HSE06 gives CdZnSe2 [Pna21] a theoretical electronic band gap of 1.9 eV. In experiments on CdZnSe2 (alloy, F-43m), the band gap is 2.1 eV (experimental value quoted from Adachi's 2009 compilation).
BEEF-vdW gives Ga4Sb3N [Pm-3m] a mean atomic volume of 22 Å3/atom.
r²SCAN+rVV10 gives Ta6FeSb2 [P-62m] a DOS near E_F (about ±0.2 eV) of 0.550 states/eV per atom.
AM05 predicts that MgNbCu2 [Fm-3m] has a formation energy per atom of 0.1 eV/atom.
PBEsol predicts that Cd3PbS2Te2 [R3m] has a CBM effective mass of 0.15 m_e.
GFN1-xTB (tight binding) predicts that tungsten (W) [Pm-3n] has a mean atomic volume of 18 Å3/atom. Measurements on it find a volume of 16.42 Å³/atom (diffraction).
PBEsol gives PbSnSeTe [P4mm] (-1.5% uniaxial strain along [001]) a lattice parameter a of 4.392 angstrom, a cell length c of 12.28 angstrom, a ρ_calc of 7.468 g cm⁻³, a nearest-neighbor distance averaged over all atoms of 3.002 angstrom, a shortest center-to-vertex distance in the Se coordination polyhedron of 2.958 angstrom and a maximum first-shell bond length around selenium of 3.106 angstrom.
r²SCAN+rVV10 gives Y2Ni3AlGe4 [P-4m2] (remark: doubtful) a DOS near E_F (about ±0.2 eV) of 0.296 states/eV per atom.
PET-MAD-S 1.6 (machine-learned potential) gives Pt6Al8Si [R-3] a frequency of the lowest Γ-point optical mode (negative values denote imaginary frequencies) of 85.35 cm^-1.
HSE06+D3 gives α-mercuric sulfide (1 GPa) a theoretical minimum direct band gap of 2.351 eV and a harmonic mean of the directional hole effective masses of 1.042 m_e. Experimentally, HgS (P3221) at ambient pressure has a band gap of 2.0 eV.
PBEsol gives BeTl2GeTe4 [Fmm2] a formation energy per atom of -0.2 eV/atom.
AK13 predicts that Fr2KGaCl6 [Fm-3m] has a CBM effective mass of 1.43 m_e.
HSE06 predicts that CaBeZn2S4 [I-42m] has a theoretical electronic band gap of 3.5 eV.
r²SCAN predicts that CaAu3Ni2 [P6/mmm] has a θ_D from elastic constants of 266.4 K.
PBEsol gives Nb4InGaC2 [P-6m2] (-1.6% biaxial strain in the (0001) plane) a DOS near E_F (about ±0.2 eV) of 0.423 states/eV per atom, an energy relative to the unstrained structure of 7.578 meV per atom and a mean in-plane stress (negative in compression) of -5.199 GPa.
SevenNet-l3i5 (machine-learned potential) predicts that TaNi7 [P-6m2] has a formation energy per atom of -0.2 eV/atom.
PBEsol gives HfNb2CrC4 [C2/m] (remark: without LO-TO splitting) a maximum zone-center phonon frequency (no LO-TO splitting) of 724 cm^-1.
HSE06 gives Ba2PbTiO6 [Fm-3m] ((001) biaxial strain, ε = +2%) a theoretical electronic band gap of 2.6 eV.
PET-OMat-S (machine-learned potential) predicts that LaTiNi2Ge2 [P-3m1] (remark: without LO-TO splitting) has a maximum zone-center phonon frequency (no LO-TO splitting) of 239 cm^-1.
HSE06 predicts that SrNiPt3S5O3 [Cm] has a maximum site-projected spin moment of 1.565 μ_B.
PBEsol gives Ca2AsI [P3m1] a mean atomic volume of 33 Å3/atom. Experimentally, Ca2AsI (R-3m) has a volume of 31.10 Å³/atom (diffraction).
PET-OMat-S (machine-learned potential) gives Ir5Pd [P4/mmm] a mean atomic volume of 15 Å3/atom.
r²SCAN predicts that LaIrSi [P2_13] (1 GPa) has a mean atomic volume of 22 Å3/atom. Measurements on LaIrSi (P213) at ambient pressure find a volume of 21.47 Å³/atom (diffraction).
PET-MAD-S 1.6 (machine-learned potential) gives BaVAsO6 [P312] a C44 of 36.19 GPa, a ν_VRH of 0.325, a speed of sound (longitudinal, polycrystalline) of 5.889 km s⁻¹, a polycrystalline transverse sound velocity of 3.001 km s⁻¹ and a θ_D from elastic constants of 417.8 K.
PBEsol gives CaRh3Ga2 [P6/mmm] a formation energy per atom of -0.6 eV/atom.
PBEsol gives GaAl2P3 [P3m1] (under uniaxial strain of +1.6% in the [0001] direction, other dimensions fixed) (remark: without LO-TO splitting) a maximum zone-center phonon frequency (no LO-TO splitting) of 429 cm^-1.
PBEsol gives AgCuO2 [P21/c] (+3.6% shear strain between [100] and [010]) an energy relative to the unstrained structure of 1.936 meV per atom and a stress in shear of 1.514 GPa.
HSE06 predicts that MoIrCo3Ni3 [P-4m2] has a theoretical electronic band gap of 0.0 eV.
r²SCAN gives La4AgS7 [C2/m] ((010) biaxial strain, ε = +1.2%) (remark: doubtful: a missing or small moment may come from starting with too little spin, or none) a theoretical electronic band gap of 0.0 eV.
sX-LDA gives lithium orthovanadate (Li3VO4) [P2/c] a theoretical minimum direct band gap of 3.863 eV. In the lab, Li3VO4 (Pmn21) shows an optical gap of 3.87 eV (single crystal, UV-visible transmission edge).
r²SCAN gives LuAl2Ga6 [P6/mmm] a ρ_calc of 6.739 g cm⁻³, a nearest-neighbor distance averaged over all atoms of 2.673 angstrom, a lattice parameter a of 7.837 angstrom, a cell length c of 2.999 angstrom and an average Lu-site bond length (14 nearest neighbors) of 3.047 angstrom.
MVS predicts that CrFeNi6 [P4/mmm] has a theoretical electronic band gap of 0.0 eV.